First-principles data

Task: estimate the PBEsol result for cubic SmScIr4 (F-43m).
Answer: formation energy from the elements -0.64 eV atom⁻¹

Task: estimate the PET-MAD-S 1.6 (machine-learned potential) result for monoclinic Hg3ZnSe2S2 (Pm).
Answer: formation energy from the elements -0.40 eV atom⁻¹

Task: estimate the PBE+D3(BJ) result for monoclinic TaSnSe4 (P2/m).
Answer: formation energy from the elements -0.54 eV atom⁻¹

In the lab, ZrC (Fm-3m) shows a formation enthalpy of -1.05 eV/atom (298 K).
Task: estimate the PET-MAD-S 1.6 (machine-learned potential) result for rhombohedral ZrC (R3m).
Answer: formation energy from the elements -0.68 eV atom⁻¹

Q: What does SevenNet-0 (machine-learned potential) give for Hf2TiMoSi8 (P2)?
A: The formation energy from the elements is -0.55 eV atom⁻¹.

Q: What does PET-OMat-S (machine-learned potential) give for monoclinic Ge3Si3N8 (Pm)?
A: The formation energy from the elements is -0.62 eV atom⁻¹.

Q: What does optB88-vdW give for orthorhombic Ti3VSi4 (Pmmm) (remark: doubtful: it includes the strain energy of another functional's geometry)?
A: The formation energy from the elements is -0.38 eV atom⁻¹.

Q: What does PW91 give for tetragonal Hf2Au (I4/mmm) (remark: doubtful: it includes the strain energy of another functional's geometry)?
A: The formation energy from the elements is -0.44 eV atom⁻¹.

Q: What does SevenNet-l3i5 (machine-learned potential) give for rhombohedral GaAlO3 (R-3)?
A: The formation energy from the elements is -2.41 eV atom⁻¹.

Q: What does SevenNet-0 (machine-learned potential) give for trigonal CdZn5S2O4 (P3m1)?
A: The formation energy from the elements is -1.07 eV atom⁻¹.

Q: What does SevenNet-0 (machine-learned potential) give for triclinic Na4CuPdF8 (P-1)?
A: The formation energy from the elements is -2.15 eV atom⁻¹.

Q: What does PBEsol give for orthorhombic HfZrGa (Ima2)?
A: The formation energy from the elements is -0.47 eV atom⁻¹.

Q: What does PBE+D3(BJ) give for monoclinic Zn3Ga2GeO8 (Cm) (remark: doubtful: it includes the strain energy of another functional's geometry)?
A: The formation energy from the elements is -1.58 eV atom⁻¹.

Q: What does LDA give for YAlSi (Cmcm) (remark: doubtful: it includes the strain energy of another functional's geometry)?
A: The formation energy from the elements is -0.69 eV atom⁻¹.

Q: What does PBE give for an ultrathin sheet of TiMoTe3Se?
A: The formation energy from the elements is -0.47 eV atom⁻¹.

Task: estimate the optB88-vdW result for orthorhombic TaNbMo2Se8 (Pmm2).
Answer: formation energy from the elements -0.74 eV atom⁻¹

Task: estimate the PBEsol result for cubic MgCo2S4 (Fd-3m).
Answer: formation energy from the elements -0.73 eV atom⁻¹

Task: estimate the PBEsol+D3(BJ) result for an ultrathin sheet of 1T-SnSe2 (thickness 1 layer) (remark: doubtful: it includes the strain energy of another functional's geometry).
Answer: formation energy from the elements -0.22 eV atom⁻¹

Task: estimate the MACE-MPA-0 (machine-learned potential) result for cubic Cd2PbO4 (Fd-3m).
Answer: formation energy from the elements -1.10 eV atom⁻¹

In experiments on Sb2Se3 (Pnma), the formation enthalpy is -128 kJ/mol (at 298.15 K, by direct synthesis calorimetry).
Task: estimate the rev-vdW-DF2 result for orthorhombic Sb2Se3 (Pnma).
Answer: formation energy from the elements -0.24 eV atom⁻¹

Task: estimate the PBEsol result for Pb5S3Te2 (R-3m).
Answer: formation energy from the elements -0.47 eV atom⁻¹

Q: What does LDA give for a sheet of SnBiSbTe4 (R3m) (1 layer)?
A: The formation energy from the elements is -0.15 eV atom⁻¹.

Q: What does LAK give for cubic Ni2AgTe4 (Fd-3m) (remark: doubtful: it includes the strain energy of another functional's geometry)?
A: The formation energy from the elements is -0.07 eV atom⁻¹.

Task: estimate the revPBE result for monoclinic HfTiS4 (Pc) (remark: doubtful: it includes the strain energy of another functional's geometry).
Answer: formation energy from the elements -1.26 eV atom⁻¹

Task: estimate the PBEsol result for orthorhombic Mg3SSeTe (Imm2).
Answer: formation energy from the elements -1.12 eV atom⁻¹

Q: What does LDA give for rhombohedral B2CTe (R3m) (remark: doubtful: it includes the strain energy of another functional's geometry)?
A: The formation energy from the elements is 0.76 eV atom⁻¹.

Q: What does PBE give for orthorhombic ZrTa2C3 (Pmmn)?
A: The formation energy from the elements is -0.76 eV atom⁻¹.

Task: estimate the PBEsol result for tetragonal MoAs (I4_1md).
Answer: formation energy from the elements -0.25 eV atom⁻¹

In the lab, SiP (Cmc21) shows a formation enthalpy of -15 kcal/mol, or -0.325 eV/atom.
Q: What does LDA give for orthorhombic SiP (Cmc2_1) (remark: doubtful: it includes the strain energy of another functional's geometry)?
A: The formation energy from the elements is -0.14 eV atom⁻¹.

Q: What does PET-OMat-S (machine-learned potential) give for monoclinic CoNiPt6Si8 (Cm)?
A: The formation energy from the elements is -0.63 eV atom⁻¹.

Task: estimate the MACE-MPA-0 (machine-learned potential) result for trigonal AgGaO2 (P3m1).
Answer: formation energy from the elements -1.08 eV atom⁻¹

Q: What does PBE give for rhombohedral GaAl3N4 (R-3m)?
A: The formation energy from the elements is -0.91 eV atom⁻¹.